Calculated properties

PET-MAD, harmonic (on a structure that the potential relaxed and DFT didn't) predicts that orthorhombic CaC2O5 (Fdd2) has a lowest Γ-point optical phonon frequency from a machine-learned potential (negative if imaginary) of -70 cm-1, a ML-potential frequency of the top Gamma-point phonon excluding the LO shift of 1719 cm-1, a phonon ω_min over cell-doubling q (ML potential, < 0 if imaginary) of -29 cm-1, a frequency of the most unstable phonon mode with a machine-learned interatomic potential (negative, or 0 if all modes are stable) of -70 cm-1 and an upper limit of the phonon spectrum predicted by an ML potential of 1793 cm-1.
r²SCAN gives orthorhombic Ag3Li4Ge (Pmmn) a theoretical band-gap energy of 0.00 eV.
r2SCAN+rVV10 predicts that orthorhombic SrCsBr2Cl (Cmcm) has a ΔHf of -2.43 eV/atom.
GGA-PBEsol gives triclinic NiHPO4·4H2O (P1) a density ρ of 2.51 g/cm^3.
r²SCAN predicts that orthorhombic Bi5Tl3Sr2 (Cmmm) has a cell volume per atom of 32.2 Å3/atom.
r²SCAN gives tetragonal Hf2Cs3F11 (I4/mmm) a density ρ of 4.52 g/cm^3, an energy above the lowest-energy combination of other phases of 35 meV/atom and an atomization energy per atom of 5.28 eV/atom.
r²SCAN gives hexagonal Zn2Au3Sr (P6/mmm) a density ρ of 11.16 g/cm^3, an energy above the lowest-energy combination of other phases of 54 meV/atom, an atomization energy per atom of 2.98 eV/atom and a density of states at the Fermi level of 0.32 per eV per atom.
r2SCAN+rVV10 predicts that tetragonal Co2CsTe2 (I4/mmm) has a density ρ of 6.21 g/cm^3, an energy above the lowest-energy combination of other phases of 124 meV/atom, an atomization energy per atom of 3.53 eV/atom and a density of states at the Fermi level of 0.32 per eV per atom.
r2SCAN+rVV10 gives PdTi2O6 (P-31m) a total magnetic moment per atom of 0.00 μB per atom.
r2SCAN+rVV10 predicts that Mn3CrTe4 (I-42m) has a density ρ of 5.40 g/cm^3, an energy above the lowest-energy combination of other phases of 83 meV/atom, an atomization energy per atom of 3.46 eV/atom and a density of states at the Fermi level of 0.57 per eV per atom.
r²SCAN gives hexagonal Al3Zr2Si (P6_3/mmc) a total magnetic moment per atom of 0.00 μB per atom.
HSEsol predicts that tetragonal ZnBaO2 (I-42d) has a total magnetic moment per atom of 0.00 μB per atom.
HSE predicts that cubic SnFeW (F-43m) has a theoretical minimum vertical gap between the valence and conduction bands of 1.67 eV.
r2SCAN+rVV10 predicts that Heusler Co2NbAl (Fm-3m) has a site magnetic moment (max.) of 1.19 μB, a Js of 0.45 T, a modulus of the electron spin polarization P(EF) of 100 % and an E(lowest non-FM order) − E(FM) of 127 meV per magnetic atom. Experimentally, it has an ordered moment of 0.67 μB (for Co) and a saturation moment per atom of 0.338 μB (L2_1).
GGA-PBE predicts that monoclinic Zr3N4 (P2_1/m) has a total magnetic moment per atom of 0.00 μB per atom.
r2SCAN+U predicts that rhombohedral Co2Cs5F12 (R3m) has a density ρ of 4.34 g/cm^3 and an energy above the lowest-energy combination of other phases of 14 meV/atom.
r²SCAN predicts that orthorhombic Rh2CeB2 (Fddd) has a ΔHf of -0.73 eV/atom.
r2SCAN+rVV10 predicts that TaOI2 (C2/m) has a density ρ of 6.97 g/cm^3, an energy above the lowest-energy combination of other phases of -15 meV/atom and an atomization energy per atom of 5.00 eV/atom.
r2SCAN+U gives orthorhombic FeNaF4 (Cmmm) a ΔHf of -2.76 eV/atom.
r²SCAN gives orthorhombic Pt3CoO6 (Cmmm) a density ρ of 11.03 g/cm^3, an energy above the lowest-energy combination of other phases of 43 meV/atom and an atomization energy per atom of 4.64 eV/atom.
r2SCAN+U predicts that Zr2Mo2I5Cl9 (P1) has a density ρ of 3.43 g/cm^3.
r2SCAN+rVV10 gives monoclinic GaO3C3N3 (Cm) a cell volume per atom of 14.0 Å3/atom.
GGA-PBEsol gives cubic Ir7Sc4Si6 (Im-3m) a cell volume per atom of 15.0 Å3/atom.
r²SCAN predicts that Th5O8Se2 (I4/mmm) has a density ρ of 9.72 g/cm^3, an energy above the lowest-energy combination of other phases of 3 meV/atom and an atomization energy per atom of 7.64 eV/atom.
r²SCAN predicts that monoclinic Fe5Co4Ge3O16 (C2) has a site magnetic moment (max.) of 3.62 μB, a Js of 0.97 T and an E(lowest non-FM order) − E(FM) of -87 meV per magnetic atom.
r²SCAN predicts that hexagonal SnAgBa (P6_3/mmc) has a ΔHf of -0.54 eV/atom.
r²SCAN predicts that cubic AlB4O6N (F-43m) has a theoretical band-gap energy of 7.82 eV.
r²SCAN predicts that KTaF6 (Fm-3m) has a shear modulus μ of 5 GPa and a Young's modulus (Y) of 15 GPa.
r2SCAN+rVV10 predicts that (NH4)2RuCl6 (I4/mmm) has a total magnetic moment per atom of 0.00 μB per atom.
r²SCAN predicts that tetragonal Cu2MgSm2 (P4/mbm) has a cell volume per atom of 22.4 Å3/atom.
r2SCAN+U gives AgNiFeF6 (P42nm) a site magnetic moment (max.) of 4.06 μB, a Js of 0.30 T and an E(lowest non-FM order) − E(FM) of -56 meV per magnetic atom.
HSE predicts that cubic MgLi14O8 (F-43m) has a theoretical band-gap energy of 6.60 eV.